## rock-salt LiCl (Fm-3m), +1.5% biaxial strain in the (110) plane
TPSS results
calculated band gap: 6.5 eV
measured: unstrained LiCl (NaCl structure, Fm-3m): band gap = 9.4 eV

## CuRuWTi (#99)
r2SCAN+SOC results
electronic DOS in a window of about ±0.2 eV centered on the Fermi energy: 0.406 states/eV per atom
⟨v_F⟩: 3.872 10⁵ m/s

## rock-salt SrS, under 6 GPa pressure
GGA-PBEsol results
volume per atom: 24 Å³/atom
measured: SrS (Fm-3m) at ambient pressure: volume = 27.14 Å³/atom (diffraction)

## delafossite CuGaO2 (R-3m)
GGA-PBEsol results
G_VRH: 61.74 GPa
modulus of elasticity (Hill average): 164.9 GPa
elastic stiffness constant C11: 243.3 GPa
elastic stiffness constant C12: 87.05 GPa
elastic stiffness constant C13: 107.1 GPa

## NbTiCN (#123)
GGA-PBEsol results
ρ_0λ averaged over transport directions: 7.060 10⁻¹⁶ Ω m²
ρλ perpendicular to the c-axis: 7.230 10⁻¹⁶ Ω m²
ρλ along the c-axis: 6.743 10⁻¹⁶ Ω m²
ν_H: 0.234
v_L (polycrystal): 9.190 km s⁻¹
shear sound speed (polycrystalline): 5.415 km s⁻¹
measured: NbTiCN (alloy, Fm-3m): Poisson's ratio = 0.22 (sound velocity)

## B₂NP (#156), under 3 GPa pressure
revPBE results
calculated band gap: 0.5 eV

## L12 Rh₃Nb
r2SCAN meta-GGA results
elastic stiffness constant C44: 192.6 GPa
direction-averaged Drude plasma frequency: 5.716 eV
ρ_0λ averaged over transport directions: 9.608 10⁻¹⁶ Ω m²
ν_H: 0.258
v_L (polycrystal): 6.479 km s⁻¹
shear sound speed (polycrystalline): 3.699 km s⁻¹

## cubic diamond (C), (001) in-plane biaxial strain of +1.6%
PBE0 results
calculated band gap: 5.5 eV
measured: unstrained C (diamond, Fd-3m): band gap = 5.5 eV (300 K)